First-principles data

At the PBEsol+SOC level, Cr2PtAu5 (I4/mmm) shows a theoretical band gap of 0.00 eV. At the DFT-r2SCAN level, In5P3AsSb (Cm, no. 8) (+2.25% biaxial strain in the (001) plane, other dimensions held) shows a mean distance to the closest neighbouring atom of 2.630 angstrom, a shortest center-to-vertex distance in the In coordination polyhedron of 2.591 angstrom and a maximum first-shell bond length around indium of 2.846 angstrom. As measured, ZrCl2 (R3m) has a volume of 21.33 Å³/atom (diffraction). At the r2SCAN+D3(BJ) level, 3R-ZrCl2 (R3m) shows a volume of 21.4 A^3/atom. According to PET-OMat-S (machine-learned potential), MgSr5S6 (C2/m, no. 12) (+2.4% uniaxial strain along [010]) (remark: without LO-TO splitting) has a highest Γ-point phonon frequency of 253 cm-1.